Simulation summary

chromium nitride (P-6m2), cell parameters taken from WN by r2SCAN+rVV10 => density of states within about 0.2 eV of the Fermi level 0.779 states/eV per atom, mean Fermi velocity 2.137 10⁵ m/s, spin polarisation near the Fermi level 88.79 %, largest spin moment on one atom 1.347 μB [experiment: unstrained CrN (phase not stated): ordered moment 2.36 μB (for Cr, 4.2 K, low-temperature distorted phase, neutron diffraction)]
wurtzite zinc selenide (P6_3mc), +2% biaxial strain parallel to (0001) by Stillinger-Weber (force field) => volume 23.3 Å³ per atom [experiment: unstrained ZnSe (P63mc): volume 22.39 Å³/atom (diffraction)]
Si2C3 (R3m) by rev-vdW-DF2 => lattice constant a 2.817 Å, lattice constant c 42.00 Å, density 3.183 g/cm³, mean distance to the nearest neighbour 1.742 Å
W3MoTe8 (Pmm2), +3% biaxial strain in the (010) plane by PBE => calculated band gap 0.54 eV
Al5As2P2Sb (R3m) by PET-OMAD-S (machine-learned potential) => shear modulus (Hill average) 34.09 GPa, Young's modulus (Hill average) 87.70 GPa, elastic constant C11 117.2 GPa, elastic constant C12 47.10 GPa, elastic constant C13 38.01 GPa, elastic constant C33 134.5 GPa
CdSnAs2 (R3m) by PBE+D3(BJ) => density 5.586 g/cm³, mean distance to the nearest neighbour 2.608 Å, lattice constant a 4.333 Å, lattice constant c 20.89 Å, mean distance from the Cd site to its 3 nearest neighbours 2.569 Å [experiment: CdSnAs2 (chalcopyrite, I-42d): density 5.72 g/cm³]
lithium hexafluorozirconate (P-31m), ε_biax = +1% in the (0001) plane, all other strains zero by PBEsol => static dielectric constant 10.2
AlAsInN (Pmm2) by PBEsol (remark: without LO-TO splitting) => highest zone-center phonon frequency 609 cm⁻¹
BiGeSbSe4 (I-4m2) by SevenNet-0 (machine-learned potential) => lowest optical phonon at the zone centre (negative if imaginary) -123.7 cm⁻¹
S6Se2SnW3 (Pm), +1% biaxial strain parallel to (001) by GFN1-xTB (tight binding) => density of states within about 0.4 eV of the Fermi level 0.175 states/eV per atom
ruthenium platinum nickel silicide RuPt2NiSi2 (R-3m), pressure: 5 GPa by PET-OMat-S (machine-learned potential) => volume 14.8 Å³ per atom
CRb2SV (P-6m2) by PET-OMat-S (machine-learned potential) => lowest optical phonon at the zone centre (negative if imaginary) -38.17 cm⁻¹
Cu2InGaO4 (P-3m1), +2.4% biaxial strain in the (10-10) plane by PET-OMat-S (machine-learned potential) (remark: without LO-TO splitting) => highest zone-center phonon frequency 639 cm⁻¹
zinc sulphate (F-43m) by PBE => mean electron effective mass 0.50 electron masses
GeIn2O7Si (Cm), ε_biax = +3.6% in the (001) plane, all other strains zero by PBE+D3 => calculated smallest direct gap 1.752 eV
L12 AuPd3, +2% biaxial strain parallel to (110) by PET-OMAD-S (machine-learned potential) (remark: without LO-TO splitting) => highest zone-center phonon frequency 207 cm⁻¹
CCrNTi (Cm), uniaxial strain ∥ [010]: +2.4% by PBE => net magnetic moment 0.00 μB per atom
BiSbSe4Sn, sheet by HSE06@PBE (remark: doubtful) => electron affinity 4.82 eV
Al2In3NP4 (R3m) by PBEsol => density 4.204 g/cm³, mean distance to the nearest neighbour 2.309 Å, lattice constant a 3.912 Å, lattice constant c 47.94 Å, mean distance from the In site to its 4 nearest neighbours 2.451 Å
mercury telluride (P6_3/mmc) by PBEsol => density of states within about 0.2 eV of the Fermi level 0.447 states/eV per atom, mean Fermi velocity 7.222 10⁵ m/s, shear modulus (Hill average) 12.99 GPa, Young's modulus (Hill average) 36.21 GPa, energy relative to the wurtzite structure 136.3 meV/atom, Poisson's ratio (Hill average) 0.394 [experiment: HgTe (F-43m): shear modulus 14.7 GPa, Young's modulus 39.4 GPa (290 K, Hill average from single-crystal stiffnesses), Poisson's ratio 0.344 (isotropic average of measured elastic constants)]
barium aluminum germanide BaAlGe (P-6m2), +2.25% biaxial strain parallel to (0001) by PBEsol => calculated band gap 0.00 eV [experiment: unstrained BaAlGe (P-6m2): band gap 0 eV (a metal, no gap)]
Ga2SeTe2 (R-3m) by vdW-DF-cx => formation energy -0.26 eV per atom
CoAg intermetallic (R-3m) by PBEsol => formation energy 0.45 eV per atom
AlGa2P2Sb (P3m1) by r2SCAN+rVV10 => bulk modulus 76 GPa
B1 beryllium selenide by r2SCAN => volume 14.9 Å³ per atom
Mn3TeO6 (R-3), -0.75% biaxial strain in the (11-20) plane by PET-OMat-S (machine-learned potential) (remark: not the ground state) => volume 12.6 Å³ per atom [experiment: unstrained Mn3TeO6 (R-3): volume 12.11 Å³/atom (293 K, diffraction)]
vanadium tungsten nitride VWN2 (R-3m), pressure: 10 GPa by PBE (remark: doubtful) => change in volume -2.784 %
strontium magnesium niobate (P-3m1), uniaxial strain ∥ [11-20]: +1% by PBE (remark: doubtful) => hole mass (harmonic mean over directions) 1.286 m_e
TiCu intermetallic (R-3m) by PBEsol => volume 13.8 Å³ per atom [experiment: TiCu (P4/mmm): volume 14.08 Å³/atom (diffraction)]
GeSi2O6 (C2), +1.5% biaxial strain in the (100) plane by HSE06@PBE => calculated band gap 6.26 eV
Cu2In3 intermetallic (C2/m), pressure: 2.5 GPa by PBEsol+D3(BJ) => density of states within about 0.2 eV of the Fermi level 0.352 states/eV per atom
KLiHI (P4mm), -1.5% biaxial strain in the (100) plane by PBE+D3(BJ) => volume 25.5 Å³ per atom